Calculated properties

Tersoff (force field) gives Si (P43212) an atomic volume of 19 Å³ per atom. Experiment gives Si (Fd-3m) a volume of 20.02 Å³/atom (diffraction).